Computed values

[derived from diffusion Monte Carlo on cohesion (with LDA's fixed nodes) and from the RPA on formation and cohesion (on r2SCAN's orbitals)] rhombohedral B6S (#166): shortfall of the RPA's cohesive energy = 0.39 eV per atom
[r2SCAN+rVV10] orthorhombic Y3RuSb4 (#57): energy of formation = -1.04 eV/atom
[r2SCAN+rVV10] rock-salt nickel(II) oxide: largest atomic moment = 1.57 μB, magnetisation = 0.00 T, lead of parallel spins over the best other order = -169 meV per magnetic atom; vs measured: ordered moment = 1.9 μB (rhombohedrally distorted rocksalt, antiferromagnetic, for Ni, 7.7 K, neutron powder diffraction)
[r2SCAN] cubic MgTa (#221): energy of formation = 0.68 eV/atom
[r2SCAN+rVV10] monoclinic GaNbMoO7 (#8): energy of formation = -2.27 eV/atom
[r2SCAN] MnOs2O6 (C2/m): bulk modulus = 149 GPa
[r2SCAN] tetragonal CaMo4Au2 (#99): volume = 17.7 Å³/atom
[r2SCAN] rhombohedral PdGa2O3 (#160): volume = 12.0 Å³/atom
[r2SCAN+rVV10] hexagonal ScAgGa (#194): theoretical band gap = 0.00 eV
[r2SCAN+U+rVV10] orthorhombic Bi2Co2O5 (#32): net moment = 0.00 μB/atom
[r2SCAN] tetragonal Ni5Pt7(113) slab (#123): work function = 5.12 eV
[HSE06] Cs2KCr3H12 (Pmna): theoretical least direct gap = 3.25 eV
[r2SCAN] trigonal CaZn2CoTe4 (#156): density = 5.58 g/cm³, energy above competing phases = 79 meV/atom, cohesive energy = 3.07 eV/atom, states at Fermi level = 0.16 per eV per atom
[derived from DFT (r2SCAN)] triclinic K3NaAg4(NO3)4F4 (#1): band gap of the r2SCAN run from which G0W0 starts = 2.62 eV
[r2SCAN] Ca2Mn3Ni3Al2B2 (P6mm): density = 4.85 g/cm³, cohesive energy = 4.26 eV/atom, states at Fermi level = 0.407 per eV per atom
[r2SCAN+rVV10] chalcopyrite lithium indium sulfide(110) slab (#122): surface energy = 0.68 J/m2
[r2SCAN] tetragonal cesium hydrogen difluoride(112) slab: surface energy = 0.17 J/m2
[r2SCAN] rhombohedral Ta3C2(01-15) slab (#166): work function = 4.01 eV
[r2SCAN] tetragonal Ni3Pd5Ag (#107): net moment = 0.47 μB/atom
[r2SCAN+rVV10] Ge3Se4 (R-3m), no spin: volume = 22.1 Å³/atom
[BEEF-vdW against the same mixture relaxed again] CoGe7 (R-3m), compare: mixture: energy in BEEF-vdW above the mixture of its competing phases = 53 meV per atom
[HSE06] hexagonal Fe2O3 (iron(III) oxide) (#187): energy of formation = -1.64 eV/atom; vs measured: Fe2O3 (trigonal, R-3c): formation enthalpy = -822.2 kJ/mol (293 K)
[r2SCAN] RhPtZn2 (P4/mmm): theoretical band gap = 0.00 eV
[PBEsol] tetragonal Ti2MnAl5 (#123): volume = 14.7 Å³/atom